Q: What does OFR2 give for BeB2C2 (Pnnm)?
A: The calculated direct band gap is 1.779 eV.

Task: estimate the GW (G0W0@r2SCAN) result for two-layer pseudowollastonite (monocalcium silicate) (ε_biax = +2% in the (001) plane, all other strains zero).
Answer: calculated direct band gap 7.353 eV

Task: estimate the MS1 result for InBP2 (Pmc21) (using the GaBP2 cell parameters).
Answer: calculated direct band gap 0.184 eV

Task: estimate the HSE06 result for CsRb2Ir3S6 (Cm) (-1% biaxial strain in the (001) plane).
Answer: calculated direct band gap 2.461 eV, E(ε) − E(0) 2.747 meV per atom and avg. in-plane stress (+ = tension) -2.056 GPa

Task: estimate the HSE06 result for alpha-sodium azide.
Answer: calculated direct band gap 5.832 eV

Task: estimate the N12-SX result for MgCa2NP (P4/mmm).
Answer: calculated direct band gap 0.318 eV

Q: What does HISS give for Mg2BeO3 (Imm2)?
A: The calculated direct band gap is 6.902 eV.

Task: estimate the GW (G0W0@r2SCAN) result for K2HfCl2I4 (C2/m) (+2.4% uniaxial strain along [001], other dimensions held).
Answer: calculated direct band gap 4.421 eV

Task: estimate the r2SCAN+SOC result for Ca4SeTe3 (Cmmm).
Answer: calculated direct band gap 1.701 eV

Task: estimate the TM result for MgCd2Zn2S5 (Imm2).
Answer: calculated direct band gap 1.782 eV

Q: What does r2SCANh give for Hg2Mg2Se3Te (P-4m2) (+1.6% biaxial strain in the (100) plane)?
A: The calculated direct band gap is 0.936 eV.

Q: What does HSE06 give for SnB2TiS6 (R-3)?
A: The calculated direct band gap is 1.206 eV.

Q: What does HSEsol give for magnesium dioxide (MgO2) (Cmcm)?
A: The calculated direct band gap is 4.821 eV.
In experiments on MgO2 (Pa-3), the optical gap is 4.41 eV (nanostructure, UV-Vis absorption).

Task: estimate the GW (G0W0@LDA) result for Na3TeF (Pm-3m).
Answer: calculated direct band gap 4.097 eV

Q: What does TPSS give for PtTeBr2 (P21/m)?
A: The calculated direct band gap is 1.463 eV.

Q: What does HISS give for HgCd3S4 (Amm2)?
A: The calculated direct band gap is 2.015 eV.